DFT (PBE) run on Ca3VAl5 [P63/mmc] finished: lattice constant a = 4.678 Å, lattice constant c = 21.53 Å
DFT (PBE) run on HfGe [F-43m] (remark: doubtful) finished: density = 7.314 g/cm³
DFT (PBE) run on CrAs [P63/mmc] finished: density = 6.511 g/cm³, mean distance to the nearest neighbour = 2.531 Å, lattice constant a = 3.647 Å, lattice constant c = 5.620 Å, mean distance from the As site to its 6 nearest neighbours = 2.531 Å; vs experimental value: CrAs (B31 (MnP type), Pnma): density = 6.81 g/cm³
non-SCC DFTB (tight binding) run on stishovite (SiO2) [P42/mnm] finished: energy relative to the P1 structure = 137.5 meV/atom
PBE0@PBE run on BiInS3 [P21/m] finished: computed smallest direct gap = 2.883 eV; vs experimental value: BiInS3 (Pnma): band gap = 1.3 eV (film, 500 nm, optical absorption)
DFT-LDA run on ZnSiN2 [P-6m2], at 12 GPa finished: density of states within about 0.2 eV of the Fermi level = 0.254 states/eV per atom, mean Fermi velocity = 5.518 10⁵ m/s
DFT (PBEsol) run on CaCo4O8 [R-3m], +2% uniaxial strain along [0001] finished: magnetic moment = 0.15 μB per atom
Stillinger-Weber (force field) run on ordered ZnS0.4Se0.4Te0.2 [R3m], +1.6% biaxial strain in the (0001) plane finished: energy relative to the unstrained cell = 6.304 meV/atom, mean in-plane stress, positive in tension = 2.703 GPa
DFT (PBE) run on Sr2TiNbO6 [P4/mmm], +0.5% biaxial strain in the (001) plane finished: density of states within about 0.2 eV of the Fermi level = 0.200 states/eV per atom
DFT (PBE) run on L12 Pt3Zn [Pm-3m] finished: volume = 15.2 Å³ per atom; vs experimental value: volume = 14.75 Å³/atom (diffraction)
DFT (PBE) run on HfNbO4 [Pmmn], +1.5% biaxial strain in the (001) plane, other dimensions held finished: mean distance to the nearest neighbour = 2.062 Å, shortest distance from O to its first shell of neighbours = 2.050 Å, longest distance from O to its first shell of neighbours = 2.077 Å
DFT (PBE) run on CrAlO2Cl2 [Pmm2], +3% uniaxial strain along [010], other dimensions held finished: largest spin moment on one atom = 2.421 μB
DFT-LDA run on TaPbS2 [P63/mmc] finished: shear modulus (Hill average) = 30.69 GPa, Young's modulus (Hill average) = 82.48 GPa, elastic constant C11 = 178.8 GPa, elastic constant C12 = 56.27 GPa, elastic constant C13 = 27.74 GPa, elastic constant C33 = 210.7 GPa
HSE06@PBE run on MoSSe, ultrathin sheet, +2.4% biaxial strain in its plane finished: electron affinity = 3.83 eV
PBEsol+D3(BJ) run on BiSbSeTe2 [R3m], +3.6% biaxial strain in the (0001) plane finished: lowest optical phonon at the zone centre (negative if imaginary) = 49.74 cm⁻¹
PBE+D3(BJ) run on CuI [P3m1] finished: computed band gap = 1.59 eV; vs experimental value: CuI (F-43m): band gap = 3.0 eV
r2SCAN meta-GGA run on Na3PaF8 [I4/mmm], +2.4% uniaxial strain along [001] finished: static dielectric constant = 6.4
DFT (PBE) run on Ga2AlAs3 [P3m1] finished: volume = 23.7 Å³ per atom
MACE-MPA-0 (machine-learned potential) run on Ge2SnTiO6 [P4/mmm] finished: volume = 12.5 Å³ per atom
DFT (PBE) run on HfCo2 [Fd-3m] finished: density of states within about 0.2 eV of the Fermi level = 1.282 states/eV per atom, spin polarisation near the Fermi level = -42.22 %, largest spin moment on one atom = 0.738 μB
DFT-LDA run on RePt9 [P-6m2] finished: density of states within about 0.2 eV of the Fermi level = 1.484 states/eV per atom
vdW-DF run on GeBi2Te4, sheet finished: ionization energy = 5.17 eV
PET-OMat-S (machine-learned potential) run on Ga3As2Sb [Cm], +0.8% uniaxial strain along [001] finished: volume = 26.0 Å³ per atom
DFT (PBE) run on ordered Ba0.5Ca0.5Si2 [P2/m] finished: shortest distance from Si to its first shell of neighbours = 2.395 Å, longest distance from Si to its first shell of neighbours = 2.480 Å
revPBE run on TaMo2ReS8 [P-6m2] finished: density of states within about 0.4 eV of the Fermi level = 0.390 states/eV per atom
DFT-LDA run on ZnSnAs2 [R3m] finished: transverse speed of sound in a polycrystal = 2.234 km/s, elastic Debye temperature = 254.7 K; vs experimental value: ZnSnAs2 (I-42d): transverse speed of sound = 2.49 km/s, Debye temperature = 271 K (from data near 4 K, thermal conductivity)
DFT (PBEsol) run on Ba2La2MnO6 [I4/mmm], -1.5% uniaxial strain along [110] finished: magnetic moment = 0.36 μB per atom
PW91 run on SnSi2 [Fm-3m], at 3 GPa (remark: doubtful: it includes the strain energy of another functional's geometry) finished: enthalpy relative to the Imma structure = 609.9 meV/atom
PET-OMat-S (machine-learned potential) run on HfTa2NbN4 [P-6m2], +1.2% biaxial strain in the (0001) plane finished: volume = 11.2 Å³ per atom
DFT (PBE) run on TaNbO5 [Pmc21], -2.25% biaxial strain in the (001) plane finished: computed band gap = 2.87 eV
DFT (PBEsol) run on GaBN2 [R3m] finished: lowest optical phonon at the zone centre (negative if imaginary) = 260.0 cm⁻¹, mean electronic relative permittivity = 5.444, long-wavelength refractive index (mean over directions) = 2.333, birefringence (extraordinary less ordinary index) = 0.052
DFT (PBE) run on spinel Sn3N4 [Fd-3m] (remark: doubtful: the gap is so narrow that the bands may be inverted) finished: electron effective mass = 0.07 electron masses